{"formula": "Sb2POCl", "sg": "P4/nmm", "case": "(100) slab, film thickness 5.8 Å", "xc": "GGA-PBEsol", "N(E) within ~0.2 eV of EF [states/eV per atom]": 0.185}
{"formula": "Hf3ZrGa2", "sg": "Fmm2", "xc": "DFT-LDA", "remark": "doubtful: it includes the strain energy of another functional's geometry", "mixing energy relative to Zr2Ga and Hf2Ga in the I4/mcm structure [meV per atom]": 3.325}
{"formula": "Ca2SnO4", "sg": "Pbam", "case": "(010) surface, 9.7 Å film", "xc": "GGA-PBEsol", "EA [eV]": 2.48}
{"formula": "Ge3Si3N8", "sg": "Imm2", "case": "Sb substitutional on Ge (SbGe) (6-fold site), site fraction 1/6", "xc": "SevenNet-0+D3(BJ) (machine-learned potential)", "substitution energy [eV]": 2.43}
{"formula": "stannite copper cobalt tin sulfide", "case": "Sb substitutional on Co (SbCo), site fraction 1/4", "xc": "r²SCAN", "substitution energy [eV]": 2.60}
{"formula": "lithium calcium silicate", "sg": "I-42m", "case": "(100) slab, film thickness 5.0 Å", "xc": "HSE06@PBE", "calculated energy gap [eV]": 5.20}
{"formula": "PbGe", "sg": "F-43m", "case": "(110) slab, film thickness 9.1 Å", "xc": "GGA-PBE", "work function Φ [eV]": 4.27}
{"formula": "niobium carbide", "sg": "P6_3/mmc", "xc": "PET-OMAD-S (machine-learned potential)", "atomic volume [A^3/atom]": 11.2, "expt.": "NbC (Fm-3m): volume 11.16 Å³/atom (diffraction)"}
{"formula": "Ga3AlAs4", "sg": "P3m1", "case": "neutral Al vacancy, 32-atom cell, from the pure elements", "xc": "MACE-MPA-0+D3(BJ) (machine-learned potential)", "E_f [eV]": 3.35}
{"formula": "theta-alumina", "case": "(100) slab, film thickness 17.2 Å", "xc": "HSE06@PBE", "calculated smallest direct gap [eV]": 6.420, "expt.": "bulk Al2O3 (sapphire, R-3c): band gap 9.0 eV (300 K)"}
{"formula": "Fe2CoNi", "sg": "Pmmm", "case": "(110) surface, 7.9 Å film", "xc": "DFT-LDA", "net magnetization [Bohr magnetons per atom]": 1.50}
{"formula": "t-zirconia", "xc": "r²SCAN", "formation energy from the elements [eV per atom]": -3.72, "expt.": "ZrO2 (P21/c): formation enthalpy -1101 kJ/mol (at 298.15 K)"}
{"formula": "Pt", "sg": "Fm-3m", "xc": "GGA-PBE", "N(E) within ~0.4 eV of EF [states/eV per atom]": 1.496, "unscreened plasma energy averaged over polarisation directions [eV]": 8.870, "ρ × λ (directional average) [10⁻¹⁶ Ω m²]": 3.481, "expt.": "plasma energy 5.1 eV"}
{"formula": "rhombohedral antimony", "case": "(0001) slab, film thickness 11.1 Å", "xc": "PBE+D4", "work function Φ [eV]": 4.39, "expt.": "Sb (R-3m): work function 4.55 eV (polycrystal, preferred literature value)"}
{"formula": "HfZrS4", "sg": "C2/m", "case": "2D sheet, 2 layers thick", "xc": "DFT-LDA", "hole effective mass (harmonic mean over directions) [m₀]": 0.234}
{"formula": "YPtCd", "case": "(110)-oriented film, thickness ≈ 8 Å, Mg substituted for the outermost Cd", "xc": "GGA-PBEsol", "calculated energy gap [eV]": 0.00}
{"formula": "scheelite-type CaZnF4", "case": "neutral missing Zn atom (VZn), 24-atom supercell, referenced to the pure elements", "xc": "GGA-PBEsol", "remark": "doubtful: it includes the strain energy of another functional's geometry", "E_f [eV]": 8.13}
{"formula": "TiVSi4", "sg": "P2/c", "case": "(010) surface, 16.9 Å film", "xc": "GGA-PBEsol", "remark": "doubtful: it includes the strain energy of another functional's geometry", "surface energy γ [J m-2]": 2.16}
{"formula": "V2MoO8", "case": "Ti substituting for V (site 2 of 2) in a sheet, 1 in 6", "xc": "r²SCAN", "remark": "doubtful: it includes the strain energy of another functional's geometry", "substitution energy [eV]": 0.76}
{"formula": "trigonal Te", "sg": "P3221", "xc": "GGA-PBE", "calculated electronic gap between occupied and empty levels [eV]": 0.053}
{"formula": "TaWGe2Si2", "sg": "Amm2", "case": "(010) surface, 7.0 Å film", "xc": "MACE-MPA-0 (machine-learned potential)", "surface energy γ [J m-2]": 1.48}
{"formula": "In3Se2S", "sg": "Cm", "xc": "PET-OMAD-S+D3(BJ) (machine-learned potential)", "formation energy from the elements [eV per atom]": -0.48}
{"formula": "Ag4CaCdN2I2", "sg": "I4/mmm", "xc": "GGA-PBE", "bulk modulus B0 [GPa]": 62}
{"formula": "aluminum hydride", "sg": "R-3c", "case": "(11-20) slab, film thickness 11.2 Å", "xc": "PBE+D3", "calculated smallest direct gap [eV]": 2.114, "expt.": "bulk AlH3 (R-3c): optical gap 3.72 eV (powder, UV-vis diffuse reflectance absorption edge)"}
{"formula": "TaNbP2", "sg": "Pmm2", "xc": "r²SCAN", "formation energy from the elements [eV per atom]": -1.06}
{"formula": "PtCuAl2", "sg": "P4/mmm", "case": "neutral Pt-on-Cu antisite (PtCu), 32-atom supercell, referenced to the pure elements", "xc": "GGA-PBEsol", "E_f [eV]": -1.40}
{"formula": "Sc2InGaO6", "sg": "P-3m1", "xc": "MACE-MPA-0 (machine-learned potential)", "atomic volume [A^3/atom]": 12.6}
{"formula": "tetragonal germanium dioxide", "case": "(100) slab, film thickness 4.5 Å", "xc": "RPBE", "remark": "doubtful: it includes the strain energy of another functional's geometry", "surface energy γ [J m-2]": 0.48}
{"formula": "InGaAl2O6", "sg": "R3", "xc": "GGA-PBE", "electron effective mass [m₀]": 0.28}
{"formula": "ScInGa2O6", "sg": "P-3m1", "case": "(10-10) slab, film thickness 5.7 Å", "xc": "GGA-PBE", "calculated smallest direct gap [eV]": 2.207}
{"formula": "Hg2SeTe", "sg": "P3m1", "case": "(11-20) slab, film thickness 4.6 Å", "xc": "HSE", "EA [eV]": 3.69}
{"formula": "ReFe3", "sg": "P6_3/mmc", "case": "(0001) slab, film thickness 8.1 Å", "xc": "r²SCAN", "remark": "doubtful", "N(E) within ~0.2 eV of EF [states/eV per atom]": 0.958, "spin polarization P close to the Fermi level [%]": -50.74, "maximum site-projected spin moment [Bohr magnetons]": 2.462}